Computed values

Mg₂HfGeO₆ in R3, R3 order with 100% unlike pairs by RPA@r²SCAN → ΔE relative to the R3 ordered structure (46% unlike pairs) 1.659 meV atom⁻¹
Au₂InBi in Pmmm by PET-OMat-S (machine-learned potential) (remark: without LO-TO splitting) → highest-frequency Γ mode without LO–TO splitting 111 cm⁻¹
BaAg₂Pd in Cmcm, +1.6% biaxial strain in the (100) plane, other dimensions held by r²SCAN → mean nearest-neighbor separation 2.855 Å, shortest Pd–neighbor distance in the first coordination shell 2.765 Å, distance from palladium to the furthest atom in its first coordination sphere 3.360 Å
Mg₅Ru₄In in P4/mmm by PET-OMat-S (machine-learned potential) (remark: without LO-TO splitting) → highest-frequency Γ mode without LO–TO splitting 362 cm⁻¹
NaLi2MoO4 in P-421m by LDA (remark: doubtful: it includes the strain energy of another functional's geometry) → enthalpy of formation -1.82 eV per atom
ordered In₀.₇₅Ga₀.₂₅S in P3m1 by rev-vdW-DF2 → V/N 25.3 Å³/atom
La₂Cu₂S₅ in P4₂/m by MACE-MPA-0 (machine-learned potential) → bulk modulus K 69 GPa
alpha-nickel(II) sulfide by r²SCAN → N(E) within ~0.2 eV of E_F 0.642 states/eV per atom
Na2O in Pnma by PET-OMAD-S (machine-learned potential) → bulk modulus K 42 GPa [expt.: Na2O (Fm-3m): bulk modulus = 55.6 GPa (synchrotron powder X-ray diffraction in a diamond anvil cell)]
Cu2HfP2 in P-3m1, -0.5% biaxial strain in the (0001) plane by PBEsol → frequency of the lowest Γ-point optical mode (negative values denote imaginary frequencies) 117.1 cm⁻¹
Rb2Sc2Bi2Se in I4/mmm by SCAN → N(E) within ~0.2 eV of E_F 0.221 states/eV per atom
SnInO₄ in I-4m2 by PET-OMat-S (machine-learned potential) → V/N 15.1 Å³/atom
BiZnPTe in R-3m by HSE06+D3(BJ) → computed E_gap 0.91 eV
Ta₂Ir₃Co₃ in Pm by PET-OMat-S (machine-learned potential) (remark: without LO-TO splitting) → highest-frequency Γ mode without LO–TO splitting 243 cm⁻¹
Ga₃BN₃P in Cm by r²SCAN → mass density 5.127 g/cc, mean nearest-neighbor separation 1.829 Å, unit cell dimension a 11.88 Å, length of lattice vector b 3.205 Å, unit cell dimension c 5.607 Å, ∠(a, c) of the conventional cell 117.3 °
Sc₂CoAs in Amm2 by r²SCAN → V/N 17.3 Å³/atom
Hf₂ZrSiS₈ in P-42m by r²SCAN → electron effective mass 0.42 m₀
PdAl₃Bi₃ in I4mm by PBEsol → enthalpy of formation -0.09 eV per atom
NbW₂Ge₂Si₄ in Fmm2 by r²SCAN+SOC → computed E_gap 0.00 eV
Ge₁₀Sn₃SiC₂ in Cm, +3.6% uniaxial strain along [010], other dimensions held by r²SCAN → N(E) within ~0.4 eV of E_F 0.153 states/eV per atom, energy difference ΔE with respect to the unstrained lattice 11.00 meV atom⁻¹, uniaxial stress (tension positive) 4.518 GPa
Ca2Pt2Zn in Immm by HISS+SOC → V/N 21.0 Å³/atom
ZrGeSi₄N₈ in I-4 by PET-OMat-S (machine-learned potential) (remark: without LO-TO splitting) → highest-frequency Γ mode without LO–TO splitting 912 cm⁻¹
PbZn₄S₃Se₂ in C2/m by PET-OMAD-S (machine-learned potential) → bulk modulus K 56 GPa
V2CoIrSi2 in P-4m2, on the lattice of Nb2CoIrSi2 by HSE06 → computed E_gap 1.38 eV